- HfSn3S7Se [R3m], neutral S vacancy (site 2 of 3), 24-atom cell, from the pure elements: r2SCAN+D3(BJ)+SOC (remark: doubtful: it includes the strain energy of another functional's geometry) E_form 1.8 eV
- TaNbCo3Cu [R3m], Hf_{Ta}, site fraction 1/4: PBEsol substitution energy -0.5 eV
- SrMg4Ge3 [P4/mmm]: r2SCAN average volume per atom 23 Å^3/atom
- (1 0 0)-oriented BaAl2Te4 surface [P4/nbm], t_film = 4.2 Å: HISS calculated energy gap 3.1 eV
- Mg2ZnV2O8 [C2/m]: PET-OMAD-S+D3(BJ) (machine-learned potential) shear modulus (VRH average) 68.75 GPa, E_Hill 175.1 GPa, highest Γ-point phonon frequency of the simulation cell 860.6 cm-1, mixing energy relative to Mg3V2O8 and Zn3V2O8 in the R-3m structure -2.152 meV atom⁻¹, Poisson's ratio from the Hill-averaged bulk and shear moduli 0.274, longitudinal wave velocity of the polycrystalline aggregate 7.338 km s⁻¹
- Cu2AlGaO4 [P2/m]: HSE06 calculated energy gap 3.0 eV [expt.: CuAl0.5Ga0.5O2 (alloy, R-3m): band gap 2.84 eV (optical absorption)]
- Hg4SrZn3O8 [R-3m]: r2SCAN effective mass of electrons 0.39 m0
- chalcopyrite CuBS2, Na_{Cu}, site fraction 1/10: PET-OMat-S (machine-learned potential) substitution energy -0.5 eV
- (11-20)-oriented InSnI3 surface [R-3], t_film = 8.0 Å: HSE06 calculated smallest direct gap 2.528 eV
- RuRh2NiAl4 [Amm2], neutral Va_{Al} (site 1 of 2), supercell of 32 atoms: PBEsol DOS near EF (about ±0.4 eV) 0.223 states/eV per atom
- ordered InSe0.75S0.25, As_{Se} (site 3 of 3) in a sheet, site fraction 1/12: r2SCAN+D3(BJ) (remark: doubtful) IP 6.1 eV
- WFe2Al [P4/mmm]: PBEsol a-axis lattice constant 2.850 Å, lattice parameter c 5.954 Å